Calculated properties

crystal & symmetry & case & lab value & theory & remark & computed band gap [eV] \\
\hline
MgSe & P63mc & - & MgSe (zincblende, F-43m): band gap 4.0 eV & DFT-PBE & - & 2.54 \\
CdAgPO4 & Cmcm & - & - & HSE06@PBE & - & 2.73 \\
CoBr$_2$ & - & atomically thin sheet & - & DFT-HSE06 & - & 3.50 \\
AgCuS & Cmcm & +1.5% biaxial strain in the (100) plane & unstrained AgCuS (room-temperature orthorhombic (beta), Cmc21): band gap 0.9 eV (optical diffuse reflectance) & PBE+D3 & doubtful: so small a gap may close between the k-points & 0.09 \\
HfZr3O8 & Amm2 & - & - & HSE06@PBE & - & 6.15 \\
GeSiO4 & Cc & -0.8% biaxial strain in the (001) plane & - & DFT-PBE & - & 4.18 \\
cubic CaSe & Fm$\bar{3}$m & - & band gap 3.85 eV (NaCl type, single crystal, 2 K, indirect, X conduction band to Gamma valence band) & LDA (VWN) & - & 1.73 \\
GaF3 & R-3c & - & band gap 9.8 eV & PW91 & - & 4.82 \\
cubic Al$_2$Mo & Fm$\bar{3}$m & - & Al2Mo (phase not stated): band gap 0 eV (metallic, no gap) & rSCAN & - & 0.00 \\
trigonal ordered Ta$_{0.75}$Nb$_{0.25}$S$_{1.75}$Se$_{0.25}$ & P3m1 & - & - & r2SCAN+SOC & - & 0.00 \\
tetragonal ordered Ba$_{0.5}$Sr$_{0.5}$TiS$_3$ & P4/mmm & - & - & DFT-r2SCAN & - & 0.00 \\
monoclinic Y$_2$Sc$_2$GaN$_5$ & Cm & - & - & DFT-PBEsol & - & 0.62 \\
hexagonal Nb$_5$C$_6$ & P6$_3$/mcm & sheared by +1.8% between the [11$\bar{2}$0] and [0001] axes & - & DFT-r2SCAN & - & 0.00 \\
monoclinic Nb$_3$CrC$_2$ & Cm & in the unit cell of Nb$_3$WC$_2$ & - & DFT-PBEsol & - & 0.00 \\
GeSi5C6 & P3m1 & at 2 GPa & - & r2SCAN+D3(BJ) & - & 2.14 \\
CuZn7C2 & P4/mmm & - & - & DFT (LDA) & - & 0.00 \\